Computed values

NaCl-type strontium telluride, pressure: 1 GPa
functional: GGA-PBEsol
remark: without LO-TO splitting
highest phonon wavenumber at q = 0 (without LO–TO splitting): 126 cm⁻¹

cubic boron arsenide, uniaxial strain ε = +2.4% along [111]
functional: GFN1-xTB (tight binding)
remark: without LO-TO splitting
highest phonon wavenumber at q = 0 (without LO–TO splitting): 696 cm⁻¹
experiment: unstrained BAs (zinc blende, F-43m): highest zone-centre phonon = 698 cm⁻¹ (single crystal, 294 K, Raman spectroscopy)

WMoCuAl5 in P4/mmm
functional: GGA-PBEsol
remark: without LO-TO splitting
highest phonon wavenumber at q = 0 (without LO–TO splitting): 393 cm⁻¹

AgYSb$_2$ in P4/nmm
functional: GGA-PBEsol
remark: without LO-TO splitting
highest phonon wavenumber at q = 0 (without LO–TO splitting): 169 cm⁻¹